Calculations on As5 Ta3 [Pmmm] (at 4 GPa) with r2SCAN meta-GGA yield a longest Ta bond length in the first coordination shell of 2.833 Å and a dilatation ΔV/V of -2.520 %.

With r2SCAN meta-GGA, we obtain for C1 F1 K1 O3 Sr1 [P6̄m2] a min. optical phonon freq. at Γ (imag. as negative) of 65.42 1/cm, an average high-frequency dielectric constant of 2.249, a directionally averaged long-wavelength refractive index of 1.500 and a double refraction (n_e − n_o) of -0.108. Experiment gives C1 F1 K1 O3 Sr1 (P-6m2) a size of the birefringence of 0.1117 (at 532 nm, refractive indices measured at five wavelengths).

With PET-OMat-S (machine-learned potential), we obtain for MnRh2Lu [Fm-3m] a V/N of 16 A^3/atom.

With PET-OMAD-S (machine-learned potential), we obtain for CdHgZnTe3 [P3m1] a shear modulus (VRH average) of 14.11 GPa, a VRH Young's modulus of 38.09 GPa, a single-crystal elastic constant C11 of 63.75 GPa, a single-crystal elastic constant C12 of 31.40 GPa, a single-crystal elastic constant C13 of 29.43 GPa and a single-crystal elastic constant C33 of 72.26 GPa.

With LAK, we obtain for N1 Ni4 [P4̄3m] (+1% biaxial strain in the (001) plane) a D(E) averaged from about 0.2 eV below to about 0.2 eV above E_F of 0.831 states/eV per atom.

With GGA-PBE, we obtain for NaCl-type MgTe a V/N of 28 A^3/atom. Experiment gives MgTe (P63mc) a volume of 32.42 Å³/atom (diffraction).

With GGA-PBEsol, we obtain for Nb1 O5 Ta1 [Pm] (+2% uniaxial strain along [100], other dimensions held) an E_strain of 5.232 meV atom⁻¹ and a uniaxial tensile stress (negative in compression) of 6.287 GPa.

Calculations on CdI2-type MgI₂ (+3.38% shear strain between [1-100] and [11-20]) with HSE06@PBE yield a calculated band gap of 4.3 eV.